Computed values

## CeTh2O6 [P-3m1]
DFT-HSE06 results
calculated band gap: 3.5 eV

## Y2O2(CO3) [C2/c, no. 15]
DFT-HSE06 results
calculated band gap: 6.2 eV

## PrSmThAl4 [Pmmn, no. 59]
DFT-r2SCAN results
remark: 4f levels left out
calculated band gap: 0.0 eV

## defect chalcopyrite HgAl2Te4
DFT-HSE06 results
calculated band gap: 2.0 eV

## CaAl2GeO6 [C2, no. 5]
DFT-r2SCAN results
calculated band gap: 4.4 eV

## rhombohedral BiI3
an optimally tuned hybrid with spin-orbit coupling results
calculated band gap: 2.1 eV
experiment: optical gap 1.81 eV (298 K, absorption edge, 200 um thick, optical transmission)

## 3C-SiC [F-43m]
DFT-HSE06 results
calculated band gap: 2.2 eV
experiment: band gap 2.2 eV (3C, 298 K)

## ErAl2Si2 [P-3m1]
DFT-r2SCAN results
remark: 4f levels left out
calculated band gap: 0.0 eV

## Pr2Pd3Ge5 [Ibam, no. 72]
DFT-r2SCAN results
remark: 4f levels left out
calculated band gap: 0.0 eV

## elpasolite Cs2KGaF6
DFT-HSE06 results
calculated band gap: 8.7 eV

## corundum-type Mg4Ta2O9
GW (G₀W₀@r²SCAN) results
calculated band gap: 6.9 eV

## NaPdSb [F-43m, no. 216]
DFT-r2SCAN results
calculated band gap: 0.0 eV

## Tl2CdCl4 [C2/c, no. 15]
DFT-HSE06 results
calculated band gap: 4.2 eV

## ZrSnO4 [P2/c]
DFT-HSE06 results
calculated band gap: 5.2 eV

## kyawthuite (BiSbO4)
r²SCAN+rVV10 results
calculated band gap: 3.5 eV

## Pb2SeCl2 [P-3m1]
DFT-HSE06 results
calculated band gap: 2.2 eV

## MnP-type IrSi
DFT-r2SCAN results
calculated band gap: 0.0 eV

## Rb3Ba5Au10Sn2 [R-3m, no. 166]
DFT-PBE results
calculated band gap: 0.0 eV

## UAl4 [Imma, no. 74]
DFT-r2SCAN results
calculated band gap: 0.0 eV

## HgSO4 [Pmn21, no. 31]
G0W0 with spin-orbit coupling results
calculated band gap: 3.9 eV
experiment: band gap 4.13 eV (298 K, UV-Vis-NIR transmittance)

## PbFCl-type LaSF
DFT-HSE06 results
calculated band gap: 2.4 eV
experiment: band gap 2.8 eV (optical absorption edge)

## Pd3Ga4Sn3 [Im-3m, no. 229]
r²SCAN+rVV10 results
calculated band gap: 0.0 eV

## Nb2Mo3O14 [Cm, no. 8]
DFT-HSE06 results
calculated band gap: 3.1 eV

## ZnInAlSe4 [I-4]
DFT-HSE06 results
calculated band gap: 2.4 eV

## Ba2La5Cu12 [P6/mmm, no. 191]
DFT-r2SCAN results
calculated band gap: 0.0 eV

## fcc La
DFT-PBE results
calculated band gap: 0.0 eV
experiment: band gap 0 eV (fcc, a metal, no gap)

## LuOF [F-43m, no. 216]
DFT-HSE06 results
calculated band gap: 7.1 eV

## NiAs-type PtBi
DFT-PBE results
calculated band gap: 0.0 eV
experiment: band gap 0 eV (B8_1, a metal, no gap)

## Cs2BiF5 [P-1]
DFT-HSE06 results
calculated band gap: 6.5 eV

## Ac2ZnTiO6 [Fm-3m]
DFT-HSE06 results
calculated band gap: 4.7 eV

## Ba6Ta2O11 [Cm]
DFT-r2SCAN results
calculated band gap: 3.9 eV

## Ba2BiInO6 [R-3, no. 148]
DFT-r2SCAN results
calculated band gap: 0.7 eV